* monoclinic K2Sn2Se5 in C2/c, #15, +1% biaxial strain in the (010) plane: PBEsol lattice parameter a 11.66 Å, unit cell dimension b 8.102 Å, c-axis length 12.00 Å, theoretical density 4.370 g/cm^3, average distance from each atom to its closest neighbor 2.729 Å, distance from potassium to the closest atom in its first coordination shell 3.272 Å
* orthorhombic RuTiS4 in Cmmm, #65: PBEsol lattice parameter a 7.835 Å, unit cell dimension b 7.885 Å, c-axis length 3.485 Å, theoretical density 4.276 g/cm^3, average distance from each atom to its closest neighbor 2.327 Å, distance from ruthenium to the closest atom in its first coordination shell 2.300 Å
* TaSiC2 in Pm: LDA lattice parameter a 5.655 Å, unit cell dimension b 3.182 Å, c-axis length 13.15 Å, theoretical density 8.178 g/cm^3, average distance from each atom to its closest neighbor 1.921 Å, lattice angle β of the conventional cell 91.22 °
* cubic Ni4Al3Sn in Im-3m, #229: PBEsol lattice parameter a 5.870 Å, theoretical density 7.133 g/cm^3, average distance from each atom to its closest neighbor 2.542 Å
* open-framework Si (Si24) in Cmcm, at 2 GPa: PBE lattice parameter a 3.821 Å, unit cell dimension b 10.68 Å, c-axis length 12.62 Å, theoretical density 2.172 g/cm^3, average distance from each atom to its closest neighbor 2.334 Å, distance from silicon to the closest atom in its first coordination shell 2.331 Å [expt.: Si (Cmcm): a = 3.815, b = 10.684, c = 12.628 Å (single crystal, 100 K, single-crystal X-ray diffraction, on the paper's own axes); Si (Si24, Cmcm) at ambient pressure: density 2.163 g/cm³]
* monoclinic In4Ga4SSe7 in Pm, #6: rev-vdW-DF2 lattice parameter a 6.754 Å, unit cell dimension b 3.890 Å, c-axis length 16.37 Å, theoretical density 5.108 g/cm^3, average distance from each atom to its closest neighbor 2.527 Å, lattice angle β of the conventional cell 90.04 °
* trigonal SrSn2Si2 in P-3m1, #164: PBE lattice parameter a 4.757 Å, c-axis length 6.984 Å, theoretical density 4.625 g/cm^3, average distance from each atom to its closest neighbor 2.831 Å, distance from tin to the closest atom in its first coordination shell 2.713 Å, distance from Sn to its farthest first-shell neighbor 2.813 Å
* monoclinic Pd2Ni2SiGe3 in Pm, #6: PBEsol lattice parameter a 5.501 Å, unit cell dimension b 3.475 Å, c-axis length 5.940 Å, theoretical density 8.427 g/cm^3, average distance from each atom to its closest neighbor 2.365 Å, lattice angle β of the conventional cell 90.33 °
* orthorhombic Li3PS2Se2 in Fmm2, #42, -4.5% uniaxial strain along [001]: PBE lattice parameter a 9.022 Å, unit cell dimension b 9.351 Å, c-axis length 8.080 Å, theoretical density 2.668 g/cm^3, average distance from each atom to its closest neighbor 2.272 Å, distance from phosphorus to the closest atom in its first coordination shell 2.070 Å
* trigonal Sn6S in P-31c, #163, +0.5% biaxial strain in the (0001) plane: rev-vdW-DF2 lattice parameter a 6.303 Å, c-axis length 10.78 Å, theoretical density 6.665 g/cm^3, average distance from each atom to its closest neighbor 2.865 Å, distance from sulfur to the closest atom in its first coordination shell 2.865 Å, distance from S to its farthest first-shell neighbor 2.865 Å
* Pr2CoGa8 in P4/mmm: PBE lattice parameter a 4.338 Å, c-axis length 11.45 Å
* orthorhombic WTiSi2 in Pmc21, #26, +1% biaxial strain in the (001) plane: PBEsol lattice parameter a 3.963 Å, unit cell dimension b 4.864 Å, c-axis length 5.934 Å, theoretical density 8.357 g/cm^3, average distance from each atom to its closest neighbor 2.506 Å, distance from titanium to the closest atom in its first coordination shell 2.520 Å
* trigonal Ti2Ta in P3m1, #156: PBEsol lattice parameter a 4.556 Å, c-axis length 11.27 Å, theoretical density 9.074 g/cm^3, average distance from each atom to its closest neighbor 2.725 Å
* Hf2GeSiO8 in I-4: PBE lattice parameter a 4.819 Å, c-axis length 10.56 Å, theoretical density 7.932 g/cm^3, average distance from each atom to its closest neighbor 1.798 Å, distance from germanium to the closest atom in its first coordination shell 1.786 Å, distance from Ge to its farthest first-shell neighbor 1.786 Å
* tetragonal Ca2TiSiO6 in P4/mmm, #123: PBEsol lattice parameter a 3.747 Å, c-axis length 7.336 Å, theoretical density 4.064 g/cm^3, average distance from each atom to its closest neighbor 1.964 Å, distance from oxygen to the closest atom in its first coordination shell 1.717 Å, distance from O to its farthest first-shell neighbor 1.874 Å
* orthorhombic In2GaAlSbAs3 in Pmm2, #25, +2% uniaxial strain along [010]: PBEsol lattice parameter a 4.238 Å, unit cell dimension b 8.623 Å, c-axis length 5.910 Å, theoretical density 5.174 g/cm^3, average distance from each atom to its closest neighbor 2.552 Å, distance from antimony to the closest atom in its first coordination shell 2.613 Å